According to HSEsol, AsCoNi (space group F4̄3m) (remark: doubtful: a missing or small moment may come from starting with too little spin, or none) has a DOS within ~0.2 eV of E_F of 0.376 states/eV per atom.
At the PET-OMat-S (machine-learned potential) level, GeNi₃Pt₃Si₅ (space group P4mm) shows a compression modulus of 159 GPa.
According to r2SCAN, Y3Fe2B2N3 (space group I4/mmm) (no spin) has a DOS within ~0.2 eV of E_F of 0.446 states/eV per atom and an energy difference E − E(FM start) of 432.0 meV per Fe atom.
At the PBEsol level, Fe₈NiPt₃ (space group P2/m) shows a compression modulus of 195 GPa.
According to HSE06, YbCl₂ (ytterbium(II) chloride) (space group Pnnm) (at the lattice parameters of YbBr₂) has a compression modulus of 13 GPa.
At the r2SCAN level, AlNbW₆ (space group P4/mmm) shows a lattice parameter a of 4.486 angstrom, a c-axis lattice parameter of 6.373 angstrom, a density ρ of 15.83 g/cc, a ⟨d_NN⟩ of 2.747 angstrom, a d_min(Nb–first shell) of 2.742 angstrom and a maximum first-shell bond length around niobium of 2.742 angstrom.
At the optPBE-vdW level, W2CoIr (space group Pmma) shows a DOS within ~0.4 eV of E_F of 0.803 states/eV per atom.
According to PBEsol, MnIr2Sn (space group Fm-3m) has a ⟨d_NN⟩ of 2.707 angstrom, a lattice parameter a of 6.252 angstrom and an average nearest-neighbor distance at the 8-coordinate Sn site of 2.707 angstrom.
At the PET-OMat-S (machine-learned potential) level, AlCu₃In₂Rh₆ (space group C2/m) shows a volume of 14 Å^3/atom.
At the MACE-MPA-0 (machine-learned potential) level, MoNbNiPt (space group Pmmm) shows a compression modulus of 247 GPa.
At the r2SCAN level, ordered YAgZr₀.₅Ti₀.₅S₄ (space group C2/m) shows a calculated direct band gap of 0.486 eV.
At the HSE06 level, GeTaY (space group P4/nmm) (remark: doubtful: the average over energy may be far from the value at the Fermi level itself, and can even change the other way) shows a DOS within ~0.2 eV of E_F of 0.807 states/eV per atom.
According to r2SCAN-L, 1T-tungsten diselenide has a DOS within ~0.2 eV of E_F of 0.434 states/eV per atom and a Fermi velocity averaged over the Fermi surface of 3.919 10⁵ m/s.
According to r2SCAN, ordered Mg₀.₂₅Zn₀.₇₅Se (space group Cm) has a ΔE_f of -1.0 eV/atom.
According to rev-vdW-DF2, Se₄Te₂Ti₂Zr (space group P3̄m1) has a volume of 25 Å^3/atom.
At the PBEsol level, AuCo₂Sn (space group P4/mmm) (+2% equibiaxial strain in (100), other strain components zero) shows a DOS within ~0.2 eV of E_F of 0.877 states/eV per atom, a Fermi velocity averaged over the Fermi surface of 1.904 10⁵ m/s, an electron spin polarization in an energy window around E_F of -63.62 %, a largest local spin magnetic moment μ_spin of 0.699 μB, a strain-induced change in total energy of 13.92 meV atom⁻¹ and a mean in-plane stress (negative in compression) of 7.422 GPa.
According to PBEsol, ordered Ba₀.₅Sr₀.₅Al₂O₄ (space group P3̄1m) has a Debye temperature from elastic wave velocities of 491.1 K.
At the r2SCAN level, Bi₂O₆Te (space group Cmce) (P = 3 GPa) shows a volume of 13 Å^3/atom.
According to rVV10, WMo2VSe8 (space group P3m1) has a lowest Γ-point phonon frequency excluding acoustic modes (imaginary reported as negative) of 14.90 cm⁻¹.
At the LDA level, HfS₃SeSn (space group Cm) shows a calculated bandgap energy of 0.0 eV.
At the PBEsol level, ordered W₀.₇₅Mo₀.₂₅O₃ (space group Pmmm) (ε_biax = +1.6% in the (010) plane) (remark: doubtful: the gap is so narrow that the bands may be inverted) shows a m_h* (harmonic average over directions) of 1.737 mₑ.
According to r2SCAN+D3(BJ), Te3Bi4 (space group R-3m) has a calculated bandgap energy of 0.0 eV.
According to HSE06+D3, BiF₆NO₂ (space group Cmmm) (remark: doubtful: two programs disagree under rev-vdW-DF2) has a lattice parameter a of 7.336 angstrom.
At the LDA level, CuMg₂Sc₂ (space group I4/mmm) shows a compression modulus of 60 GPa.
Experiment gives GeBr4 (P21/c) at ambient pressure a volume of 34.68 Å³/atom (93 K, diffraction). According to PBEsol+D3, GeBr₄ (germanium tetrabromide) (space group I4̄2m) (P = 6 GPa) has a volume of 25 Å^3/atom.
According to r2SCAN, ordered MgZr₀.₅Ti₀.₅O₃ (space group R3) (ε_biax = +2% in the (112̄0) plane) has a photon energy at which the absorption coefficient reaches 10 μm⁻¹ of 4.170 eV, a R(589 nm) of 13.93 %, a refractive index at 589 nm of 2.191, a k (589 nm) of 0.000, a refractive index at 193 nm of 2.287 and a k (193 nm) of 1.146.
According to rev-vdW-DF2, ScIn2BN4 (space group R3m) has a m_h* (harmonic average over directions) of 0.558 mₑ.
At the MACE-MPA-0 (machine-learned potential) level, AuCu₄U (space group F4̄3m) (ε_[001] = +0.8%, uniaxial) (remark: not the ground state) shows a strain-induced change in total energy of 0.350 meV atom⁻¹ and an applied uniaxial stress (σ > 0 for tension) of 0.900 GPa.
According to SevenNet-l3i5 (machine-learned potential), BaIrRhO6 (space group P-31m) has a compression modulus of 76 GPa.
According to r2SCAN, Cu₂PbS₂Te (space group Imm2) (P = 1 GPa) (remark: doubtful: it relaxed to a cell whose proportions differ from the given one's by over 8%) has a DOS within ~0.2 eV of E_F of 0.748 states/eV per atom.
According to r2SCAN, ordered Ta₀.₆₂₅Nb₀.₃₇₅ (space group P4/mmm) (ε_biax = +0.75% in the (001) plane) has a lattice parameter a of 3.330 angstrom, a c-axis lattice parameter of 13.12 angstrom, a density ρ of 13.50 g/cc, a ⟨d_NN⟩ of 2.864 angstrom, a d_min(Nb–first shell) of 2.862 angstrom and a maximum first-shell bond length around niobium of 2.871 angstrom.
At the r2SCAN level, As₂Ba₂MnO₂Zn₂ (space group I4/mmm) (ferromagnetically ordered) shows a net magnetization of 0.5 μB/atom.